Computed values

crystal & symmetry & system & method & remark & computed band gap [eV] & experiment \\
\hline
orthorhombic Mg14Si5O24 & Pbam & (001) plane strained biaxially by +1% & optB86b-vdW & - & 4.93 & - \\
orthorhombic NaCuZrSe3 & Cmcm & same cell size and shape as NaCuZrS3 & DFT-HSE06 & - & 0.72 & NaCuZrSe3 (Pnma): optical gap = 1.0 eV (at an unstated temperature, by diffuse reflectance, on a powder) \\
tetragonal Pb2MoO4 & I4/mmm & - & DFT (LDA) & - & 0.00 & - \\
BN & P42/mnm & - & DFT-HSE06 & - & 6.10 & BN (phase not stated): band gap = 5.9 eV (298 K) \\
tetragonal Ti2Cu4Ni2B & I4/mmm & - & DFT (LDA) & - & 0.00 & - \\
CrB-type tungsten monoboride & - & (001) plane strained biaxially by +1.2% & DFT-HSE06 & - & 0.00 & unstrained WB (β, orthorhombic Bf CrB-type, Cmcm): band gap = 0 eV (metallic, no gap) \\
monoclinic Al2SeSCl2 & Pm & +1.2% uniaxial deformation along [010] & DFT (LDA) & - & 3.30 & - \\
monoclinic Ag2HgSiSe2Te2 & Pm & - & DFT-HSE06 & - & 0.57 & - \\
orthorhombic Ca2BiGaS5 & Cmc21 & external pressure of 6 GPa & PBE0-1/3 & - & 3.57 & - \\
monoclinic gold trichloride (AuCl3) & P21/c & - & HSEsol & - & 2.54 & - \\
monoclinic europium dicarbide (EuC2) & C2/c & - & HSE12s & doubtful & 1.09 & - \\
orthorhombic RuCo2IrRh2Al6 & Pmm2 & - & DFT-HSE06 & - & 0.00 & - \\
triclinic Nb3VAu2 & P-1 & - & HISS & - & 0.00 & - \\
trigonal SnP2O6F2 & P-3 & - & DD-r2SCANH & - & 9.37 & - \\
orthorhombic Zr2TiV6Mn3 & Immm & +1% uniaxial deformation along [001] & HSEsol & - & 0.00 & - \\
monoclinic SiH2F2 & C2/c & - & HSE06+D3(BJ) & - & 7.97 & - \\
CrNb9 & P4/mmm & on the lattice of TiNb9 & DFT-PBEsol & - & 0.00 & - \\
La2Bi4O9 & C2 & - & HSE12s & - & 2.50 & - \\
anti-CdCl2-type cesium monoxide & R-3m & (0001) plane strained biaxially by -1.5% & DFT (LDA) & - & 0.87 & Cs2O (R-3m): band gap = 2.0 eV (n-type) \\
tetragonal MgTaNi2 & P4/mmm & - & DFT-HSE06 & - & 0.00 & - \\
orthorhombic IrAlO4 & Cmmm & - & HSEsol & - & 0.00 & - \\
rhombohedral cesium lead trifluoride & - & - & DFT-r2SCAN & - & 3.98 & - \\
rock-salt indium(III) phosphide & - & (001) plane strained biaxially by -1.5% & DFT-PBEsol & - & 0.00 & unstrained InP (phase not stated): band gap = 1.34 eV (ion-implanted) \\
Ni2Se3S & Cm & - & r2SCAN+D3(BJ) & - & 0.00 & - \\